Calculated properties

ZrO2 (P42/nmc), +2.4% (001) biaxial strain by optB88-vdW (remark: without LO-TO splitting) → highest zone-center phonon frequency 613 cm-1; vs experimental value: unstrained ZrO2 (tetragonal, P42/nmc): highest zone-centre phonon 648 cm⁻¹ (powder, Raman spectroscopy)
InScSe3 (Cm) by PBE → mean electron effective mass 0.16 m_e
SrBa3Te4 (Pm-3m), +2% strain applied along the [110] axis by LDA → volume 39.6 Å³/atom
RbCl (Pm-3m), +3.6% uniaxial deformation along [110], cell otherwise fixed by r2SCAN → calculated smallest direct gap 5.653 eV; vs experimental value: unstrained RbCl (Fm-3m): band gap 8.3 eV
cubic SnTe by PET-OMAD-S (machine-learned potential) → volume 31.0 Å³/atom; vs experimental value: volume 31.45 Å³/atom (diffraction)
TaPb2LaO6 (C2/m) by MACE-MPA-0 (machine-learned potential) → shear modulus (Hill average) 36.49 GPa, Young's modulus (Hill average) 98.06 GPa
Hf5Al2C3 (R-3m) by PBE → density of states within about 0.2 eV of the Fermi level 0.243 states/eV per atom
SiC (P63/mmc) by r2SCAN (remark: doubtful) → formation energy 0.50 eV/atom; vs experimental value: SiC (3C, F-43m): formation enthalpy -62.7 kJ/mol (298 K)
WVS4, sheet, +3% biaxial strain in its plane by PBEsol → work function 5.96 eV
CuAlCr4S8 (F-43m) by SCAN → largest spin moment on one atom 2.949 μB; vs experimental value: ordered moment 2.2 μB (for Cr, 2 K, powder neutron diffraction)
NbTaK2O6 (Amm2), +0.75% (001) biaxial strain by PBEsol (remark: without LO-TO splitting) → highest zone-center phonon frequency 861 cm-1
SnWSe4, sheet by PET-MAD-S 1.6 (machine-learned potential) → formation energy -0.33 eV/atom
TaAs (F-43m) by PBEsol → density 8.982 g/cm³, mean distance to the nearest neighbour 2.486 Å, lattice constant a 5.741 Å, shortest distance from Ta to another atom 2.486 Å
GaInO3 (Cm) by r2SCAN → volume 11.9 Å³/atom; vs experimental value: GaInO3 (P63/mmc): volume 11.42 Å³/atom (diffraction)
TiSiC2 (P3m1) by PBE → bulk modulus 175 GPa
Ru7B3 (P63mc), -1% biaxial strain in the (10-10) plane by PET-MAD-S 1.6 (machine-learned potential) → energy relative to the unstrained cell 2.975 meV/atom, mean in-plane stress, positive in tension -4.235 GPa
Ni2RuSi (Fm-3m), with the lattice vectors of RuNi2Ge by LAK → density of states within about 0.2 eV of the Fermi level 0.668 states/eV per atom, mean Fermi velocity 4.563 10⁵ m/s, spin polarisation near the Fermi level -37.95 %, largest spin moment on one atom 1.773 μB
Sn2GeSiO8 (Cmmm), +2.4% strain applied along the [001] axis by MACE-MPA-0 (machine-learned potential) → volume 10.7 Å³/atom
InS (P63/mmc) by PBE+D3(BJ) → shear modulus (Hill average) 16.29 GPa, Young's modulus (Hill average) 41.37 GPa, elastic constant C11 74.15 GPa, elastic constant C12 24.75 GPa, elastic constant C13 13.41 GPa
cubic perovskite PbSnO3 (Pm-3m) by PBEsol → bulk modulus 163 GPa
In2O2ClBr (Pmm2), +2.25% shear strain between [100] and [001] by LDA → energy relative to the unstrained cell 0.481 meV/atom, shear stress 0.343 GPa
WVZr2Se8, sheet, +3.6% in-plane biaxial strain by PBE (remark: not the ground state) → calculated band gap 0.00 eV
AgCo (P-6m2), collinear AFM, moments changing sign from one (0001) plane to the next by PBEsol → volume 13.8 Å³/atom
Ba3N (P63/mcm), +1% uniaxial strain along [0001], other dimensions held by PW91 → density of states within about 0.2 eV of the Fermi level 0.782 states/eV per atom
BaSnZr2O6 (Pmm2) by LDA → mean electron effective mass 0.76 m_e
NbTiCa2O6 (P4/mmm) by SCAN → density of states within about 0.2 eV of the Fermi level 0.192 states/eV per atom
Nb2SrBaO6 (P4/mmm) by r2SCAN (remark: doubtful) → density of states within about 0.2 eV of the Fermi level 0.255 states/eV per atom
Si by PBE → volume 20.4 Å³/atom; vs experimental value: volume 20.02 Å³/atom (298 K, diffraction)
In2Sc5N7 (R-3m) by PET-OMat-S (machine-learned potential) → lowest optical phonon at the zone centre (negative if imaginary) 68.42 cm⁻¹
Hf3Zr2CN4 (R3m), +1% biaxial strain in the (10-10) plane by PBE → density of states within about 0.2 eV of the Fermi level 0.302 states/eV per atom
ScBN2 (Pna21) by PBEsol → formation energy -1.29 eV/atom
Sn5SiGe6 (P3m1), +3% (11-20) biaxial strain by PBEsol → strain normal to the (11-20) plane -1.809 %